Cl (space group Cmce), P = 3 GPa | DFT (LDA) (remark: without LO-TO splitting) | top zone-centre optical mode 437 cm⁻¹ [experiment: Cl (Cmce) at ambient pressure: highest zone-centre phonon 540 cm⁻¹ (15 K, Raman spectroscopy)]